{"compound": "MgYAg₂", "space_group": "Fm3̄m", "method": "DFT-r2SCAN", "remark": "without LO-TO splitting", "highest Γ-point phonon frequency [cm-1]": 206}
{"compound": "MgSc₂GeO₆", "space_group": "P3̄m1", "method": "LDA+SOC", "remark": "without LO-TO splitting", "highest Γ-point phonon frequency [cm-1]": 809}
{"compound": "GaB₃Sb₃As", "space_group": "Pmm2", "method": "DFT-PBEsol", "remark": "without LO-TO splitting", "highest Γ-point phonon frequency [cm-1]": 605}
{"compound": "VPb₂Br₆", "space_group": "C2/m", "system": "lattice parameters set to VPb₂I₆ values", "method": "rVV10", "remark": "without LO-TO splitting", "highest Γ-point phonon frequency [cm-1]": 214}
{"compound": "Cd₃Zn₂STe₄", "space_group": "R3m", "method": "PET-OMAD-S+D3(BJ) (machine-learned potential)", "remark": "without LO-TO splitting", "highest Γ-point phonon frequency [cm-1]": 309}
{"compound": "CrIn₄", "space_group": "Im3̄m", "method": "DFT-HSE06", "remark": "without LO-TO splitting", "highest Γ-point phonon frequency [cm-1]": 267}
{"compound": "TiPtCu₄", "space_group": "F4̄3m", "system": "shear strain of +1.5% between the [110] and [001] directions", "method": "PET-OMat-S (machine-learned potential)", "remark": "without LO-TO splitting", "highest Γ-point phonon frequency [cm-1]": 376}
{"compound": "BN", "space_group": "P-6m2", "system": "+1.5% uniaxial strain along [0001], other dimensions held", "method": "GFN1-xTB (tight binding)", "remark": "without LO-TO splitting", "highest Γ-point phonon frequency [cm-1]": 1255, "experimental value": "unstrained BN (hexagonal, AA' stacking, P63/mmc): highest zone-centre phonon 1367 cm⁻¹ (infrared spectroscopy)"}
{"compound": "TiCo₂Ga", "space_group": "Fm3̄m", "system": "under biaxial strain of +4.5% in the (001) plane, other dimensions fixed", "method": "SevenNet-l3i5 (machine-learned potential)", "remark": "without LO-TO splitting", "highest Γ-point phonon frequency [cm-1]": 155}
{"compound": "SrIn₂SnO₆", "space_group": "R3", "method": "DFT-r2SCAN", "remark": "without LO-TO splitting", "highest Γ-point phonon frequency [cm-1]": 641}
{"compound": "NbW₃VC₅", "space_group": "P3m1", "method": "PET-OMat-S (machine-learned potential)", "remark": "without LO-TO splitting", "highest Γ-point phonon frequency [cm-1]": 737}
{"compound": "LuInB₂O₆", "space_group": "R3̄", "method": "DFT-r2SCAN", "remark": "without LO-TO splitting", "highest Γ-point phonon frequency [cm-1]": 1241}
{"compound": "CaIr2O6", "space_group": "P-31m", "method": "DFT-r2SCAN", "remark": "doubtful; without LO-TO splitting", "highest Γ-point phonon frequency [cm-1]": 658}
{"compound": "ordered Ge₀.₂Si₀.₈", "space_group": "C2/m", "method": "DFT-PBEsol", "remark": "without LO-TO splitting", "highest Γ-point phonon frequency [cm-1]": 496}
{"compound": "NaLi₂F₃", "space_group": "Immm", "method": "DFT-PBEsol", "remark": "without LO-TO splitting", "highest Γ-point phonon frequency [cm-1]": 506}
{"compound": "Cd₂HgSTe₂", "space_group": "I4̄m2", "method": "Stillinger-Weber (force field)", "remark": "without LO-TO splitting", "highest Γ-point phonon frequency [cm-1]": 359}
{"compound": "zinc blende indium monoantimonide", "system": "under uniaxial strain of +2.4% in the [110] direction", "method": "GAM", "remark": "without LO-TO splitting", "highest Γ-point phonon frequency [cm-1]": 154, "experimental value": "unstrained InSb (F-43m): highest zone-centre phonon 184.8 cm⁻¹"}
{"compound": "ordered Cd₀.₂₅Hg₀.₇₅Te", "space_group": "I4̄2m", "system": "under 3 GPa", "method": "DFT-PBEsol", "remark": "without LO-TO splitting", "highest Γ-point phonon frequency [cm-1]": 168}
{"compound": "ordered Sn₀.₅Si₂.₅As₄", "space_group": "Pm", "method": "PET-MAD-S 1.6 (machine-learned potential)", "remark": "without LO-TO splitting", "highest Γ-point phonon frequency [cm-1]": 436}
{"compound": "potassium aurate(III)", "space_group": "Cmcm", "system": "(001) biaxial strain, ε = -0.75%", "method": "DFT-r2SCAN", "remark": "without LO-TO splitting", "highest Γ-point phonon frequency [cm-1]": 612}
{"compound": "Ba₃SrAg₄Te₆", "space_group": "Cm", "method": "PET-OMAD-S (machine-learned potential)", "remark": "without LO-TO splitting", "highest Γ-point phonon frequency [cm-1]": 141}
{"compound": "LiIn3P2Se2", "space_group": "P-4m2", "method": "DFT-r2SCAN", "remark": "without LO-TO splitting", "highest Γ-point phonon frequency [cm-1]": 357}
{"compound": "Ti₂Pt₂TlSb", "space_group": "I4̄2d", "method": "PET-OMat-S (machine-learned potential)", "remark": "without LO-TO splitting", "highest Γ-point phonon frequency [cm-1]": 252}
{"compound": "LaSc₃S₄", "space_group": "Pm3̄m", "system": "(001) biaxial strain, ε = +1.5%", "method": "HSE12", "remark": "without LO-TO splitting", "highest Γ-point phonon frequency [cm-1]": 396}